Calculated properties

We ran SevenNet-0 (machine-learned potential) on orthorhombic Mn2FeGe (space group Ama2, No. 40) and found that its cell volume per atom is 11.8 Å³/atom.
When δ-WN (space group P-6m2) (+3.6% uniaxial strain along [1-100]) is calculated with PBEsol (remark: without LO-TO splitting), the top zone-centre optical mode is 482 1/cm.
When Li2MnF6 (P-3m1) is measured, the volume is 10.44 Å³/atom (diffraction). We ran CHGNet 0.3.0 (machine-learned potential) on Li2MnF6 (space group P42/mnm) and found that its cell volume per atom is 10.7 Å³/atom.
When GeSi7 (space group Amm2) is calculated with Tersoff (force field) (remark: without LO-TO splitting), the top zone-centre optical mode is 528 1/cm.
We ran AM05 on tetragonal KMgAs (space group P4/nmm, No. 129) and found that its softest optical mode frequency at q = 0 (negative if unstable) is 100.0 1/cm.
When orthorhombic NbOsO4 (space group Cmmm, No. 65) (under uniaxial strain of +2% in the [100] direction, other dimensions fixed) is calculated with BLYP, the electronic DOS in a window of about ±0.2 eV centered on the Fermi energy is 0.547 states/eV per atom.
We ran PBE on cubic Ni2PdSn (space group Fm-3m, No. 225) and found that its cell volume per atom is 14.2 Å³/atom.
When tetragonal Cu2Mn2AsSb (space group P4mm, No. 99) is calculated with PW91 (remark: not the ground state; doubtful: it includes the strain energy of another functional's geometry), the ΔEf is 0.12 eV atom⁻¹.
We ran PBEsol on monoclinic In2Ga3Al3N8 (space group Pm, No. 6) (-1% biaxial strain parallel to (100)) and found that its cell volume per atom is 11.8 Å³/atom.
When cubic MgAuSn (space group F-43m, No. 216) (using the MgCuSn cell parameters) is calculated with PBEsol, the mean nearest-neighbor separation is 2.664 Å and the Au-site bond length averaged over the 8 nearest neighbours is 2.664 Å.
When monoclinic ordered AlP0.375As0.625 (space group P2, No. 3) is calculated with PBEsol, the ΔEf is -0.48 eV atom⁻¹.
In experiments on ZnGeN2 (Pna21), the highest zone-centre phonon is 785.9 cm⁻¹ (single crystal, polarized micro-Raman). We ran PBEsol on rhombohedral ZnGeN2 (space group R3m, No. 160) (remark: without LO-TO splitting) and found that its top zone-centre optical mode is 767 1/cm.